SrAg2Ge2 (I4/mmm): theory against experiment

### Lattice constant a
| source | value | notes |
|---|---|---|
| DFT (r2SCAN) | 4.458 Å | calculated |
| DFT (PBEsol) | 4.419 Å | calculated |
| expt. | 4.45 Å | single crystal, single-crystal X-ray diffraction |

### Volume
| source | value | notes |
|---|---|---|
| hybrid DFT (HSE06) | 21.71 Å³/atom | calculated |
| r2SCAN+SOC | 21.48 Å³/atom | calculated |
| rev-vdW-DF2 | 22.14 Å³/atom | calculated |
| PET-OMat-S (machine-learned potential) | 22.12 Å³/atom | calculated |
| DFT (LDA) | 20.14 Å³/atom | calculated |
| optB88-vdW | 22.58 Å³/atom | calculated |
| PET-OMAD-S (machine-learned potential) | 20.82 Å³/atom | calculated |
| AM05 | 20.88 Å³/atom | calculated |
| DFT (PBEsol) | 20.85 Å³/atom | calculated |
| DFT (PBE) | 22.09 Å³/atom | calculated |
| DFT (r2SCAN) | 21.5 Å³/atom | calculated |
| SG4 | 20.81 Å³/atom | calculated |
| SevenNet-l3i5 (machine-learned potential) | 22.24 Å³/atom | calculated |
| expt. | 21.49 Å³/atom | diffraction |

### Lattice constant c
| source | value | notes |
|---|---|---|
| DFT (PBEsol) | 10.67 Å | calculated |
| DFT (r2SCAN) | 10.81 Å | calculated |
| expt. | 10.85 Å | single crystal, single-crystal X-ray diffraction |